pyrite-type PtSb2 (space group Pa-3) by HSE06 => calculated Eg 0.07 eV [lab value: band gap = 0.11 eV (10 K)]